1. Ni2AuCd [P4/mmm], +1% [100] uniaxial strain, lateral dimensions fixed: BEEF-vdW lowest zone-centre optic mode frequency (negative when imaginary) 71.53 cm⁻¹
2. Nd2BiO2 [I4/mmm]: SevenNet-0 (machine-learned potential) ΔE_f -2.61 eV per atom
3. YHfSb [P4/nmm]: r2SCAN+SOC DOS near E_F (about ±0.2 eV) 0.754 states/eV per atom
4. RbHS [Cmc21], pressurized to 3 GPa: r2SCAN theoretical density 2.995 g/cm^3, average nearest-neighbor distance ⟨d_NN⟩ 1.895 angstrom, shortest interatomic distance involving Rb 2.961 angstrom
5. LuAsO4 [P4/nbm]: PBEsol mean atomic volume 11.0 A^3/atom [measured: LuAsO4 (I41/amd): volume = 12.53 Å³/atom (diffraction)]
6. AlBN2 [R3m], +3% (0001) biaxial strain, out-of-plane dimension fixed: HSE06+BSE real part of the complex refractive index at 589 nm with excitonic effects 2.312
7. Rb4HClBr2 [P2/m]: HSE06 calculated energy gap 4.48 eV
8. ordered Ga0.75Al0.25Sb [Amm2], under uniaxial strain of +1.2% in the [001] direction: HSE06 calculated energy gap 0.82 eV
9. Hg4CdSe2Te3 [Imm2], +1% biaxial strain in the (010) plane: SOGGA mean atomic volume 32.1 A^3/atom
10. Ag2TlBiCl6 [R3], +3% biaxial strain in the (0001) plane: DD-PBE0 calculated energy gap 4.75 eV
11. LaZr2Ir2 [I4/mmm]: r2SCAN phonon resistivity ρ_ph perpendicular to c at T = 300 K 31.68 uOhm cm, phonon-limited electrical resistivity ρ_c at 300 K 53.63 uOhm cm, electron-phonon coupling strength λ 0.410, mean free path of electrons at 300 K 4.919 nm
12. In5P3AsSb [Cm]: PBEsol Voigt–Reuss–Hill shear modulus 28.05 GPa, E_VRH 72.53 GPa, Poisson's ratio (Hill) 0.293, H_V (empirical estimate) 4.236 GPa, longitudinal sound velocity v_l (polycrystalline) 4.291 km/s, shear sound speed (polycrystalline) 2.323 km/s
13. SnBi2Se2Te2 [R3m], -1.6% biaxial strain parallel to (0001): GFN1-xTB (tight binding) (remark: without LO-TO splitting) ω_max(Γ) 209 cm⁻¹
14. Ga4P3As [P3m1]: HSE06 (remark: without LO-TO splitting) ω_max(Γ) 386 cm⁻¹
15. C54 TiSi2, +1.6% biaxial strain parallel to (100): mBEEF DOS near E_F (about ±0.2 eV) 0.363 states/eV per atom
16. TaNiCo4 [F-43m]: r2SCAN ΔE_f -0.05 eV per atom
17. CoGa2 [P4/mmm]: r2SCAN a 4.086 angstrom, unit cell dimension c 2.625 angstrom, theoretical density 7.518 g/cm^3, average nearest-neighbor distance ⟨d_NN⟩ 2.428 angstrom, shortest Co nearest-neighbour distance 2.428 angstrom, d_max from Co to its first coordination shell 2.625 angstrom
18. CeOHI [R-3m]: MACE-MPA-0+D3(BJ) (machine-learned potential) ΔE_f -2.13 eV per atom
19. AgCuSb [F-43m], -1.5% biaxial strain in the (001) plane: HSE06 mean atomic volume 19.6 A^3/atom
20. Ti3Nb3Ir2 [Pmm2]: PBEsol bulk modulus B_0 213 GPa
21. Y3Cu2Ag [P4/mmm]: WC mean atomic volume 21.1 A^3/atom
22. ordered LaCu2Zn1.5Hg0.5 [C222]: PBEsol longitudinal sound velocity v_l (polycrystalline) 3.565 km/s, shear sound speed (polycrystalline) 1.377 km/s, θ_D^el 176.5 K
23. TiAl5 [Cm]: r2SCAN ΔE_f -0.18 eV per atom
24. NaIH6 [R-3m]: PBEsol (remark: doubtful) a 5.923 angstrom, unit cell dimension c 14.70 angstrom
25. KRbTlI3 [C2/c]: LDA (remark: doubtful) conduction-band effective mass 0.36 m0
26. MoZn2Al [P4/mmm]: HSE06 mean atomic volume 14.4 A^3/atom
27. Hg2ZnSeTe2 [Imm2], at 4.5 GPa: r2SCAN (remark: doubtful: the gap is so narrow that the bands may be crossed or inverted) calculated energy gap 0.12 eV
28. Ti2YS [R3m], using the Ti2InS cell parameters: r2SCAN average nearest-neighbor distance ⟨d_NN⟩ 2.485 angstrom, ⟨d⟩ from the Y site to its 13 NNs 3.241 angstrom
29. Pd4AuCu [P4/mmm]: HSE06 calculated energy gap 0.00 eV
30. AuAlTe2 [I-42d]: PET-OMat-S (machine-learned potential) mean atomic volume 30.9 A^3/atom
31. AgNi2VS4 [P-42m], under uniaxial strain of +2.4% in the [110] direction: r2SCAN net spin moment 0.25 μB/atom
32. RhCu3 [P-6m2]: HISS+SOC mean atomic volume 12.5 A^3/atom